Simulation summary

PBE+D3(BJ) gives trigonal Bi3 Se1 Te2 (space group P3m1) (biaxial ε∥ = +1%, (0001) plane) a volume of 32.3 Å³ per atom.
PBE+D3(BJ) gives beta-InSe (space group P63/mmc) (biaxial ε∥ = +1%, (0001) plane) a strain energy per atom of 1.184 meV atom⁻¹ and an average in-plane stress (tensile positive) of 0.714 GPa.
GGA-PBE predicts that orthorhombic ordered Al2Ge0.5Si0.5S5 (space group Pmn21) (+1.6% biaxial strain in (001), no Poisson relaxation) has an average nearest-neighbor distance of 2.240 Å, a shortest Al–X distance (X in the first shell) of 2.256 Å and a distance from Al to its farthest first-shell neighbor of 2.650 Å.
PET-OMat-S (machine-learned potential) gives MnZnPI (space group Cm) (+1.5% biaxial strain in the (010) plane) (remark: doubtful) a strain energy per atom of 1.719 meV atom⁻¹ and an average in-plane stress (tensile positive) of 0.682 GPa.
SevenNet-l3i5 (machine-learned potential) gives hexagonal Se1 Ti1 (space group P63/mmc) (biaxial ε∥ = +1.2%, (0001) plane) (remark: without LO-TO splitting) a top zone-centre optical mode of 195 cm-1.
PBE0@PBE gives beta-GaAlO3 a theoretical E_gap of 5.59 eV. Experiment gives GaAlO3 (alloy, R-3c) a band gap of 6.45 eV (film, XPS energy-loss onset).
GGA-PBEsol gives orthorhombic Cr1 N3 Nb1 Ti1 (space group Imm2) (16 GPa) a volume of 9.0 Å³ per atom.
GGA-PBEsol gives cubic Cu4 Mg1 Sn1 (space group F-43m) (uniaxial strain ∥ [110]: +2%, transverse dimensions constant) a near-Fermi-level density of states (DOS, window half-width ≈ 0.2 eV) of 0.154 states/eV per atom, a strain energy per atom of 3.211 meV atom⁻¹ and a uniaxial stress σ (positive in tension) of 3.839 GPa.
HSE predicts that SiO2 (space group C2/c) (-1.6% biaxial strain in the (010) plane) has a theoretical min. direct gap of 7.442 eV. Measurements on unstrained SiO2 (P42/mnm) find an optical gap of 8.75 eV (single crystal, 290 K, optical absorption threshold).
GGA-PBE predicts that cubic Ag2 S1 (space group Pn-3m) (remark: doubtful) has a theoretical E_gap of 1.54 eV. When Ag2 S1 (P21/c) is measured, the band gap is 1.14 eV.
SCC-DFTB (tight binding) predicts that cubic Si (space group Ia-3) has a volume of 18.5 Å³ per atom. Experiment gives it a volume of 18.26 Å³/atom (diffraction).
GGA-PBE gives In2GaBN4 (space group Cm) an average distance from the B site to its 4 nearest neighbors of 1.732 Å.
PET-OMat-S (machine-learned potential) predicts that rhombohedral C2 Mg1 Mn1 O6 (space group R-3) has a second-order elastic constant C44 of 43.59 GPa, a Poisson's ratio (Voigt–Reuss–Hill average) of 0.273, a longitudinal wave velocity of the polycrystalline aggregate of 7.189 km/s, a polycrystalline shear wave velocity of 4.019 km/s and a ΘD (elastic) of 614.4 K.
GGA-PBE predicts that hexagonal Hf9 Ni1 Ru4 (space group P63/mmc) has a net spin moment of 0.00 μ_B/atom.
rev-vdW-DF2 predicts that hexagonal Cl2 N2 Nb1 Sc1 (space group P-6m2) has a near-Fermi-level density of states (DOS, window half-width ≈ 0.2 eV) of 0.733 states/eV per atom, a Hill-averaged shear modulus GH of 27.20 GPa, a VRH Young's modulus of 70.46 GPa, a second-order elastic constant C11 of 188.5 GPa, a second-order elastic constant C12 of 100.7 GPa and a second-order elastic constant C13 of 20.24 GPa.
HSE gives zinc-blende Si0.5Ge0.5 (space group F-43m) a theoretical E_gap of 1.19 eV. Experimentally, Si0.5Ge0.5 (alloy, amorphous) has an optical gap of 1.43 eV (film, hydrogenated a-Si,Ge:H, about 50 at.% Ge, magnetron sputtered, Tauc plot).
GGA-PBEsol gives tetragonal Mg2 N2 Sr1 (space group P4mm) a static dielectric constant ε0 of 23.3.
GGA-PBEsol predicts that Ba2ScTaO6 (space group Pmm2) (-3% biaxial strain in the (010) plane, other dimensions held) has a lowest zone-center optical phonon frequency (negative if imaginary) of 95.22 cm-1.
HSE06@PBE predicts that orthorhombic Al1 B5 N6 (space group Amm2) has a theoretical min. direct gap of 4.465 eV.
GGA-PBEsol gives LiAsF6 (space group R-3) (remark: without LO-TO splitting) a top zone-centre optical mode of 665 cm-1. In the lab, it shows a highest zone-centre phonon of 712 cm⁻¹ (powder, infrared absorption).
GGA-PBEsol gives rhombohedral Ba2 O1 S1 (space group R-3m) a hole effective mass (harmonic mean over directions) of 0.674 mₑ.
GGA-PBE predicts that tetragonal Bi3 Ga2 In1 (space group I-4m2) has a near-Fermi-level density of states (DOS, window half-width ≈ 0.2 eV) of 0.141 states/eV per atom.
SevenNet-0 (machine-learned potential) predicts that AgNiZn (space group P-62m) has a bulk modulus B0 of 114 GPa.
GGA-PBEsol predicts that orthorhombic Br1 Cl2 Pb1 Tl1 (space group Pmma) (3 GPa) has a volume of 30.9 Å³ per atom.
r²SCAN predicts that BaSrZrTiO6 (space group Pmmm) has a volume of 13.4 Å³ per atom.
GGA-PBEsol predicts that trigonal ordered Mg0.5Zn0.5O (space group P3m1) (biaxial ε∥ = +0.5%, (0001) plane) (remark: without LO-TO splitting) has a top zone-centre optical mode of 531 cm-1.
GGA-PBEsol gives rhombohedral La4 O12 Ti3 (space group R-3) (remark: doubtful: it includes the strain energy of another functional's geometry) a formation energy per atom of -3.46 eV/atom.
GGA-PBE predicts that K2TaNbO6 (space group Fm-3m) has a volume of 13.1 Å³ per atom.
PET-OMat-S (machine-learned potential) gives cubic Ag1 S3 (space group Im-3m) a formation energy per atom of 0.33 eV/atom.
GGA-PBEsol gives monoclinic ordered Mg0.4Zn0.6O (space group Cm) a formation energy per atom of -1.97 eV/atom.
rev-vdW-DF2 gives K4Ga4SSe7 (space group P3m1) (at 2 GPa) a theoretical E_gap of 0.00 eV.
PBE0 predicts that hexagonal In1 S1 (space group P-6m2) has a theoretical min. direct gap of 2.171 eV. When In1 S1 (Pnnm) is measured, the smallest direct gap is 2.45 eV (single crystal, 290 K, electroreflectance).